Simulation summary

When trigonal BaGaSnH (P3m1, no. 156) is calculated with PBEsol, the bulk elastic modulus is 42 GPa.

We ran r²SCAN on trigonal HfZr2N3 (P-3m1, no. 164) and found that its bulk elastic modulus is 267 GPa.

We ran PBEsol on rhombohedral aluminum carbide (uniaxial strain ε = +0.8% along [0001]) and found that its bulk elastic modulus is 162 GPa. In the lab, unstrained Al4C3 (R-3m) shows a bulk modulus of 233 GPa.

When In2AlP3 (Imm2) is calculated with PBEsol, the bulk elastic modulus is 73 GPa.

We ran r²SCAN on Ru2Ge3 (I4/mmm) and found that its bulk elastic modulus is 171 GPa.

We ran PBEsol on CdHgSSe (P3m1) and found that its bulk elastic modulus is 55 GPa.

When α-molybdenum diboride (P6/mmm, no. 191) is calculated with PBEsol, the bulk elastic modulus is 320 GPa. Experiment gives it a bulk modulus of 317 GPa (powder, synchrotron XRD in a diamond anvil cell to 32.1 GPa).

We ran LDA on hexagonal BaScGeH (P-6m2, no. 187) and found that its bulk elastic modulus is 55 GPa.

When trigonal BeZnSeTe (P3m1, no. 156) (under biaxial strain of -1.5% in the (0001) plane) is calculated with PBEsol, the bulk elastic modulus is 69 GPa.

When L12 YPt3 (Pm-3m, no. 221) is calculated with PBEsol, the bulk elastic modulus is 196 GPa.

When tetragonal HfRuPdSi2 (I-4m2, no. 119) is calculated with PBEsol, the bulk elastic modulus is 202 GPa.

When NiCu2Zn (P4/mmm) is calculated with PBEsol, the bulk elastic modulus is 169 GPa.

We ran PBEsol on cubic HfTa3C4 (Pm-3m, no. 221) and found that its bulk elastic modulus is 324 GPa.

When tetragonal ordered Cd0.5Zn0.5O (P-4m2, no. 115) is calculated with PBEsol, the bulk elastic modulus is 123 GPa.

We ran PET-OMAD-S (machine-learned potential) on beta-strontium disilicide and found that its bulk elastic modulus is 55 GPa. Experiment gives SrSi2 (SrSi2 type, P4332) a bulk modulus of 50.3 GPa.

When Zr2N2S (P-3m1) is calculated with PBEsol, the bulk elastic modulus is 170 GPa.

We ran r²SCAN on AuCu3-type YIn3 (Pm-3m, no. 221) and found that its bulk elastic modulus is 60 GPa.

When cubic ordered Ba0.25Sr0.75 (Fm-3m, no. 225) is calculated with PET-OMAD-S (machine-learned potential), the bulk elastic modulus is 10 GPa.

We ran PBEsol on B20 cobalt monosilicide and found that its bulk elastic modulus is 241 GPa. As measured, it has a bulk modulus of 207 GPa.

When carobbiite (potassium fluoride) is calculated with PBE, the bulk elastic modulus is 30 GPa. In the lab, it shows a bulk modulus of 31.6 GPa (NaCl structure, 298 K, from single-crystal elastic constants).

We ran PET-OMat-S (machine-learned potential) on tetragonal VCd3 (I4/mmm, no. 139) (remark: doubtful: it relaxed to a cell whose proportions differ from the given one's by over 8%) and found that its bulk elastic modulus is 60 GPa.

We ran PET-MAD-S 1.6 (machine-learned potential) on monoclinic GaAl2AsSb2 (Cm, no. 8) and found that its bulk elastic modulus is 55 GPa.

We ran LDA on CsCl-type cesium bromide and found that its bulk elastic modulus is 21 GPa. Experiment gives it a bulk modulus of 15.8 GPa (295 K, average of room-temperature measurements in Landolt-Börnstein).

When half-Heusler TaCoSn is calculated with PET-OMat-S (machine-learned potential), the bulk elastic modulus is 166 GPa.